Experiment gives undoped BaSi2 (Pnma) a band gap of 1.24 eV (diffuse reflectance). HSE gives a palladium dopant on a silicon site (site 3 of 3) in orthorhombic barium disilicide (BaSi2) (space group Pnma) (1 in 16) a computed largest gap near E_F of 0.474 eV and a computed E_LUMO − E_HOMO of 0.206 eV.

Experimentally, undoped GaF3 (rhombohedral, R-3c) has a band gap of 9.6 eV. DFT-LDA predicts that a neutral F vacancy (site 4 of 4) in GaF3 (space group Cmcm) (24-atom cell) has a computed largest gap near E_F of 3.320 eV and a computed E_LUMO − E_HOMO of 0.000 eV.

Experiment gives Zn3Ta2O8 (C2/c) a band gap of 4.5 eV (powder, UV-Vis diffuse reflectance). DFT-LDA predicts that Zn3Ta2O8 (space group C2/c) has a computed largest gap near E_F of 3.685 eV and a computed E_LUMO − E_HOMO of 3.685 eV.

OFR2 predicts that an antimony dopant on a tellurium site (site 1 of 2) in monoclinic Cu2ZnSiSTe3 (space group Cm) (1 in 12) has a computed largest gap near E_F of 0.339 eV and a computed E_LUMO − E_HOMO of 0.000 eV.

In experiments on undoped HfO2 (phase not stated), the band gap is 5.8 eV (approximate). GW (G₀W₀@r²SCAN) predicts that a tungsten dopant on a hafnium site in orthorhombic hafnia (HfO2) (space group Pca21) (1 in 8) (remark: doubtful) has a computed largest gap near E_F of 2.814 eV.

r²SCAN+D3(BJ) gives a neutral cadmium vacancy in rhombohedral MgCdZn4S6 (space group R3m) (48-atom cell) a computed largest gap near E_F of 2.476 eV and a computed E_LUMO − E_HOMO of 0.000 eV.

HSE predicts that a neutral lithium interstitial in tetragonal Li4NpO5 (space group I4/m) (30-atom cell) (remark: doubtful) has a computed largest gap near E_F of 1.338 eV.

TM predicts that a neutral nitrogen vacancy (4-fold site) in orthorhombic YWN3 (space group Cmcm) (30-atom cell) has a computed largest gap near E_F of 1.317 eV and a computed E_LUMO − E_HOMO of 0.000 eV.

DFT-LDA gives a hydrogen dopant on an oxygen site (4-fold site) in trigonal RbCrS2O8 (space group P-3) (1 in 24) a computed largest gap near E_F of 1.383 eV and a computed E_LUMO − E_HOMO of 0.000 eV.

In the lab, undoped Ag2CO3 (monoclinic, P21/m) shows a band gap of 2.5 eV. DD-r²SCANH predicts that an indium dopant on a carbon site (site 3 of 3) in hexagonal silver(I) carbonate (Ag2CO3) (space group P-6) (1 in 6) (remark: doubtful: the k-mesh, or the interpolation on it, may be too coarse) has a computed largest gap near E_F of 1.418 eV.

GGA-PBEsol predicts that a neutral Sr vacancy (5-fold site) in Sr2CdAs2 (space group Cmc21) (30-atom cell) has a computed largest gap near E_F of 0.654 eV and a computed E_LUMO − E_HOMO of 0.000 eV.

HSE gives a neutral V interstitial in PbVAsO6 (space group P312) (27-atom cell) (remark: doubtful) a computed largest gap near E_F of 2.135 eV.